LaGa6 [P4/nbm], (101) surface, 11.8 Å film by DFT-HSE06 → computed band gap 0.00 eV
VSnS4 [P21/c], (001) surface, 6.2 Å film by DFT-HSE06 → computed band gap 1.73 eV
MgSnSr [Pnma], (001) face, 17.5 Å thick film by DFT-r2SCAN → computed band gap 0.25 eV
AlGa2P3 [Cc] by GW (G₀W₀@PBEsol) → computed band gap 2.14 eV
FeGeHf [I4/mmm] by optB86b-vdW → computed band gap 0.00 eV
AlSe8V4 [F-43m] by PBEsol+DMFT → computed band gap 0.00 eV
Hg3STe2 [Cmc21], (100) surface, 6.7 Å film by HSE03 → computed band gap 1.70 eV
AuCu2 [I41/amd], (001) face, 11.5 Å thick film by optB86b-vdW → computed band gap 0.00 eV
Al3V2 [P4132], (001) face, 10.0 Å thick film by HSEsol → computed band gap 0.00 eV
CMgN2 [Pnma] by DFT-HSE06 → computed band gap 5.78 eV
O8Sr3V2 [C2] by r2SCAN-L → computed band gap 3.77 eV [observed: O8Sr3V2 (R-3m): optical gap = 3.75 eV (powder, diffuse reflectance edge)]
BaBiFMg [P4/nmm] by DFT (LDA) → computed band gap 1.00 eV [observed: band gap = 0.9 eV (LaOAgS-type (1111) tetragonal, powder, diffuse reflectance)]